DFT results

* zircon-type ZrSiO4: PET-OMAD-S (machine-learned potential) G_H 99.40 GPa, polycrystalline Young's modulus (Hill) 257.9 GPa, elastic modulus C11 389.8 GPa, elastic modulus C12 63.05 GPa, elastic modulus C13 144.3 GPa, elastic modulus C33 448.8 GPa [experiment: shear modulus 98.5 GPa (zircon, 293 K, resonant ultrasound spectroscopy), Young's modulus 210 GPa (zircon), C11 431.4 GPa (zircon, 293 K, resonant ultrasound spectroscopy), C12 70.3 GPa (zircon, single crystal, nonmetamict), C13 149 GPa (zircon, single crystal, 298 K, nonmetamict), C33 490 GPa (zircon, single crystal, nonmetamict)]
* fluorite-type SrF2, at p = 6 GPa: GGA-PBEsol G_H 37.61 GPa, polycrystalline Young's modulus (Hill) 100.3 GPa, elastic modulus C11 154.1 GPa, elastic modulus C12 73.05 GPa, elastic modulus C44 35.78 GPa [experiment: SrF2 (CaF2 type, Fm-3m) at ambient pressure: C44 31.3 GPa (single crystal, 298 K); SrF2 (Fm-3m) at ambient pressure: Young's modulus 85 GPa (single crystal), C12 44.6 GPa (single crystal, 298 K, adiabatic); SrF2 (fluorite, Fm-3m) at ambient pressure: shear modulus 34.6 GPa (single crystal), C11 123.5 GPa (single crystal, 300 K, ultrasonic)]
* YLuPt2Sb2 (P-4m2): GGA-PBEsol G_H 53.88 GPa, polycrystalline Young's modulus (Hill) 139.5 GPa, maximum phonon frequency at Γ (simulation cell) 204.5 1/cm, excess enthalpy over a mechanical mixture of F-43m YPtSb and F-43m LuPtSb 0.807 meV atom⁻¹, VRH Poisson's ratio 0.295, longitudinal wave velocity of the polycrystalline aggregate 4.121 km s⁻¹
* rhombohedral SnGeSSe (#160): GGA-PBEsol G_H 30.36 GPa, polycrystalline Young's modulus (Hill) 75.52 GPa, elastic modulus C11 104.6 GPa, elastic modulus C12 25.38 GPa, elastic modulus C13 34.11 GPa, elastic modulus C33 58.48 GPa
* tetragonal ordered Ga0.5Al0.5P (#115): GFN1-xTB (tight binding) G_H 36.36 GPa, polycrystalline Young's modulus (Hill) 92.94 GPa, elastic modulus C11 124.5 GPa, elastic modulus C12 32.96 GPa, elastic modulus C13 52.23 GPa, elastic modulus C33 104.0 GPa
* orthorhombic GaAlPSb (#25), [010] axis strained uniaxially by -1.2%: GGA-PBEsol G_H 37.36 GPa, polycrystalline Young's modulus (Hill) 94.73 GPa, strain energy 1.203 meV atom⁻¹, uniaxial normal stress (compression negative) -1.284 GPa, VRH Poisson's ratio 0.268
* ScPd2Sn (Fm-3m), on the lattice of YPd2Sn: PET-OMAD-S (machine-learned potential) G_H 26.63 GPa, polycrystalline Young's modulus (Hill) 72.26 GPa, elastic modulus C11 100.5 GPa, elastic modulus C12 75.78 GPa, elastic modulus C44 44.27 GPa, VRH Poisson's ratio 0.357
* Al (Fm-3m): PET-OMAD-S (machine-learned potential) G_H 37.25 GPa, polycrystalline Young's modulus (Hill) 96.99 GPa, elastic modulus C11 122.0 GPa, elastic modulus C12 61.32 GPa, elastic modulus C44 42.71 GPa, maximum phonon frequency at Γ (simulation cell) 324.1 1/cm [experiment: shear modulus 25.5 GPa (polycrystal, 293 K), Young's modulus 69 GPa (bulk), C11 112 GPa (single crystal, 293 K), C12 60.41 GPa (single crystal, 300 K), C44 28.2 GPa (300 K)]
* rock-salt YN (#225): GGA-PBEsol G_H 128.4 GPa, polycrystalline Young's modulus (Hill) 308.1 GPa, elastic modulus C11 347.6 GPa, elastic modulus C12 82.60 GPa, elastic modulus C44 125.7 GPa, maximum phonon frequency at Γ (simulation cell) 443.4 1/cm
* 4H-Ge: PET-OMAD-S (machine-learned potential) G_H 40.67 GPa, polycrystalline Young's modulus (Hill) 100.2 GPa, elastic modulus C11 119.0 GPa, elastic modulus C12 37.38 GPa, elastic modulus C13 29.36 GPa, elastic modulus C33 131.1 GPa [experiment: Ge (Fd-3m): shear modulus 55 GPa (polycrystal, 298 K); Ge (cubic, Fd-3m): Young's modulus 130.3 GPa (298 K)]
* AlB2-type ScB2: PET-OMAD-S (machine-learned potential) G_H 181.2 GPa, polycrystalline Young's modulus (Hill) 405.8 GPa, elastic modulus C11 472.1 GPa, elastic modulus C12 53.68 GPa, elastic modulus C13 60.22 GPa, elastic modulus C33 328.7 GPa [experiment: Young's modulus 480 GPa (experiment quoted from Levchenko et al.)]
* rhombohedral Ta2NbN3 (#155): MACE-MPA-0 (machine-learned potential) G_H 172.1 GPa, polycrystalline Young's modulus (Hill) 452.6 GPa, elastic modulus C11 675.6 GPa, elastic modulus C12 285.6 GPa, elastic modulus C13 243.5 GPa, elastic modulus C33 770.4 GPa
* cubic Nb3V (#225): PET-OMAD-S (machine-learned potential) G_H 17.66 GPa, polycrystalline Young's modulus (Hill) 50.96 GPa, maximum phonon frequency at Γ (simulation cell) 233.9 1/cm, ΔH_mix from the Im-3m end members V and Nb 46.77 meV atom⁻¹, VRH Poisson's ratio 0.443, longitudinal wave velocity of the polycrystalline aggregate 4.545 km s⁻¹
* cubic TiRuIrAl (#216): GGA-PBEsol G_H 142.8 GPa, polycrystalline Young's modulus (Hill) 359.3 GPa, elastic modulus C11 444.1 GPa, elastic modulus C12 148.9 GPa, elastic modulus C44 139.7 GPa, VRH Poisson's ratio 0.258
* Cu3Pt (Pm-3m): PET-OMAD-S (machine-learned potential) G_H 59.75 GPa, polycrystalline Young's modulus (Hill) 161.8 GPa, maximum phonon frequency at Γ (simulation cell) 234.2 1/cm, ΔH_mix from the Fm-3m end members Pt and Cu -132.0 meV atom⁻¹, VRH Poisson's ratio 0.354, longitudinal wave velocity of the polycrystalline aggregate 4.509 km s⁻¹
* W2MoC3 (P-6m2): SevenNet-0 (machine-learned potential) G_H 137.5 GPa, polycrystalline Young's modulus (Hill) 368.2 GPa, elastic modulus C11 512.6 GPa, elastic modulus C12 294.9 GPa, elastic modulus C13 272.5 GPa, elastic modulus C33 775.6 GPa